DFT results

r2SCAN gives Zr2MoAu (space group Fm-3m) (on the lattice of Ti2MoAu) a D(E) averaged from about 0.2 eV below to about 0.2 eV above E_F of 0.646 states/eV per atom, an average electron speed at the Fermi level of 4.862 10⁵ m/s, a ħω_p (directional average) of 5.798 eV and a ρ_0λ averaged over transport directions of 8.403 10⁻¹⁶ Ω m². LDA gives AlSb (space group F-43m) (-2% uniaxial strain along [111]) a cell volume per atom of 28 Å³ per atom. Experimentally, unstrained AlSb (F-43m) has a volume of 28.86 Å³/atom (diffraction). r²SCAN+rVV10 gives trigonal ZrHf2SSe5 (space group P3m1, no. 156) a conduction-band effective mass of 0.61 m0. HSE06 predicts that orthorhombic CdZnO2 (space group Pmn21, no. 31) has a calculated E_g of 1.6 eV. rVV10 gives triclinic NaAlP2Se4S2 (space group P1, no. 1) a formation enthalpy of -0.5 eV atom⁻¹. DD-r²SCANH predicts that triclinic Li2TaNbO6 (space group P1, no. 1) has a calculated E_g of 6.6 eV. r2SCAN gives tetragonal SrAl2Te4 (space group I422, no. 97) a cell volume per atom of 34 Å³ per atom. rVV10 gives Ta3W6NbCo2 (space group Immm) (remark: doubtful: it includes the strain energy of another functional's geometry) a formation enthalpy of 0.1 eV atom⁻¹. r2SCAN predicts that orthorhombic SrMgLa2 (space group Pmm2, no. 25) has a cell volume per atom of 37 Å³ per atom. evGW@r²SCAN gives tetragonal CuHg2ScSe4 (space group I-4, no. 82) (on the lattice of CuHg2AlSe4) a calculated minimum direct band gap of 1.417 eV. PBEsol on HSE06 bands+SOC gives trigonal BeS (beryllium sulphide) (space group P-3m1, no. 164) an isotropically averaged electron mobility μ_e at 300 K of 111.9 cm2/V·s, a μ_e,ab (300 K) of 158.9 cm2/V·s, a hole mobility at 300 K averaged over x, y and z of 43.67 cm2/V·s, a μ_h in the basal plane at 300 K of 14.25 cm2/V·s and a μ_h (∥ c, 300 K) of 102.5 cm2/V·s. N12 predicts that In3Al3NP5 (space group P3m1) (at 4.5 GPa) has a lowest zone-centre optic mode frequency (negative when imaginary) of 36.02 cm⁻¹. r2SCAN predicts that tetragonal SrMgZnGa2 (space group I-4m2, no. 119) (at 2 GPa) has a unit-cell edge length a of 4.344 Å, a c-axis lattice parameter of 11.19 Å, a D_calc of 4.982 g/cm3, an average nearest-neighbor distance ⟨d_NN⟩ of 2.732 Å, a shortest bond length from Sr to its first coordination sphere of 3.317 Å and a maximum distance from Sr to its first-shell neighbors of 3.541 Å. PBEsol+DMFT predicts that PdPtSn2S8 (space group P-1) (+2.4% biaxial strain in the (100) plane) has a long-time d-shell moment in the paramagnet (maximum over sites) of 0.020 μB and an instantaneous d-shell moment (maximum over sites) of 0.988 μB. PET-OMat-S (machine-learned potential) predicts that tetragonal GaAl4P2As3 (space group I-4m2, no. 119) has an elastic tensor component C44 of 54.39 GPa, a VRH Poisson's ratio of 0.251, an estimated Vickers hardness (empirical correlation) of 6.431 GPa, an aggregate compressional wave velocity V_P of 6.104 km/s, a v_t (polycrystal) of 3.521 km/s and an elastic-constant Debye temperature T_D of 412.6 K. PBEsol gives rhombohedral LiNi2IO6 (space group R3, no. 146) a cell volume per atom of 10 Å³ per atom. MACE-MPA-0 (machine-learned potential) gives cubic Mg4SnGeO8 (space group F-43m, no. 216) a bulk modulus B_0 of 154 GPa. HSE06 gives Cu2Al3 (space group P-3m1) a cell volume per atom of 15 Å³ per atom. HSE12s gives orthorhombic SnGeSi (space group Imm2, no. 44) a calculated E_g of 0.6 eV. PBEsol predicts that tetragonal Pd4S (tetrapalladium sulfide) (space group P-421c, no. 114) (+2.4% uniaxial strain along [100]) (remark: without LO-TO splitting) has a highest-frequency Γ mode without LO–TO splitting of 320 cm⁻¹. HSE06 predicts that orthorhombic TaNi2B4 (space group Immm, no. 71) has a cell volume per atom of 9 Å³ per atom. rev-vdW-DF2 predicts that orthorhombic Mo4Pt3Cu (space group Cmm2, no. 35) (on the lattice of Mo4Pt3Ag) has a D(E) averaged from about 0.2 eV below to about 0.2 eV above E_F of 0.688 states/eV per atom. PBEsol predicts that tetragonal Rb2NbSeBr4Cl (space group I4mm, no. 107) has a cell volume per atom of 31 Å³ per atom. OFR2 predicts that HfCu2Zn (space group P4/mmm) has a D(E) averaged from about 0.2 eV below to about 0.2 eV above E_F of 0.806 states/eV per atom.